- cubic perovskite barium zirconium oxide, starting from the P4mm structure: DFT-PBEsol theoretical density 6.285 g/cc, avg. NN distance rNN 2.263 Å, a 4.181 Å, shortest interatomic distance involving Zr 2.090 Å [experiment: density = 6.26 g/cm³ (cubic, theoretical (X-ray) density), a = 4.193 Å (cubic perovskite)]
- Hg2V2OF6 (I41/amd): DFT (r2SCAN) magnetic moment per atom 0.00 Bohr magnetons per atom
- Gd2 Ni8 P1 (#38): PBE+U atomic volume 14.0 A^3/atom
- O1 Zr3 (#167): DFT (r2SCAN) D(EF) 0.335 states/eV per atom
- ordered In₀.₅Ga₀.₂₅Al₀.₂₅N (#156), (0001)-plane biaxial strain: +1%, cell clamped out of plane: DFT-PBE CBM effective mass 0.09 m₀
- Br1 F1 N2 Ti2, two-dimensional structure: PET-OMat-S (machine-learned potential) (remark: without LO-TO splitting) highest Γ-point phonon frequency 619 cm-1
- cubic strontium zirconium trioxide: SevenNet-l3i5 (machine-learned potential) ΔHf -3.19 eV/atom [experiment: SrZrO3 (Pnma): formation enthalpy = -3.6634 eV/atom (298 K)]
- ordered W₀.₅Mo₀.₅O₃ (#25): DFT-PBE distance from W to its farthest first-shell neighbor 1.908 Å
- 2H-MoSSe (P63mc): GFN1-xTB (tight binding) (remark: doubtful: it relaxed to a cell whose proportions differ from the given one's by over 8%) atomic volume 18.9 A^3/atom
- ordered Sn₀.₃Si₀.₇ (#160), -1.6% equibiaxial strain in (0001): HSEsol theoretical lowest direct bandgap 0.862 eV
- zirconium(IV) carbide (ZrC) (#225), using the TiC cell parameters: CHGNet 0.3.0 (machine-learned potential) (remark: without LO-TO splitting) highest Γ-point phonon frequency 482 cm-1
- Fe2 Mn1 Ni1 (#123), +1% [001] uniaxial strain: DFT (LDA) (remark: doubtful) magnetic moment per atom 0.54 Bohr magnetons per atom
- Hf1 O4 V1 (#4): DFT-PBE magnetic moment per atom 0.17 Bohr magnetons per atom
- Co2 Fe3 Mn1 (#65): PET-OMat-S (machine-learned potential) bulk modulus 193 GPa
- Ba2CdO3 (C2/c): MACE-MPA-0 (machine-learned potential) ΔHf -2.14 eV/atom
- AuAlF4 (Cmmm): PBE+D4 CBM effective mass 0.80 m₀
- ordered HfSSe₀.₅Te₀.₅ (#156): rSCAN density of states within about 0.2 eV of the Fermi energy 0.287 states/eV per atom
- β-AlNi: DFT-PBE atomic volume 12.1 A^3/atom [experiment: volume = 11.96 Å³/atom (diffraction)]
- Hf1 N3 Zr2 (#164): DFT-PBEsol (remark: without LO-TO splitting) highest Γ-point phonon frequency 527 cm-1
- In1 La2 O6 Ti1 (#123): MACE-MPA-0 (machine-learned potential) (remark: without LO-TO splitting) highest Γ-point phonon frequency 780 cm-1
- ordered GaP₀.₃₇₅As₀.₆₂₅ (#3): HSE06@PBE theoretical bandgap energy 1.76 eV
- Ge4 In1 La4 Sn1 (#83): SevenNet-0 (machine-learned potential) lowest optical phonon frequency at Γ (imaginary shown as negative) 34.19 cm-1
- K1 O6 Sc1 Sn2 (#38): hybrid DFT (HSE06) theoretical lowest direct bandgap 3.313 eV
- Cd1 O3 V1 (#63), input structure: Cmcm, No. 63: DFT (r2SCAN) ΔHf -2.12 eV/atom
- Rb4 S4 V1 (#215): MACE-MPA-0 (machine-learned potential) (remark: without LO-TO splitting) highest Γ-point phonon frequency 350 cm-1
- B2NP (R3m): DFT-PBE (remark: doubtful: the gap is so narrow that the bands may be inverted) CBM effective mass 0.41 m₀
- Co3 Ir1 Si4 (#146), -1% [0001] uniaxial strain: DFT-PBE strain energy Es 1.098 meV per atom, uniaxial normal stress (compression negative) -3.009 GPa
- ordered Cd₀.₅Zn₀.₅Se (#156), P = 2 GPa: PBE0@PBE theoretical bandgap energy 2.44 eV [experiment: Cd0.5Zn0.5Se (alloy, F-43m) at ambient pressure: band gap = 2.1 eV (experimental value quoted from Adachi's 2009 compilation)]
- Cl6 Cs1 Ti1 Tl1 (#156): hybrid DFT (HSE06) theoretical bandgap energy 3.35 eV
- Al3 Cu3 Ni2 (#12): r2SCAN+rVV10 density of states within about 0.2 eV of the Fermi energy 0.322 states/eV per atom
- Cd1 O6 Sn5 (#25): r2SCAN+D3(BJ) (remark: doubtful) density of states within about 0.4 eV of the Fermi energy 0.110 states/eV per atom
- sodium metaantimonate (NaSbO₃) (#221): DFT (LDA) ΔHf -1.74 eV/atom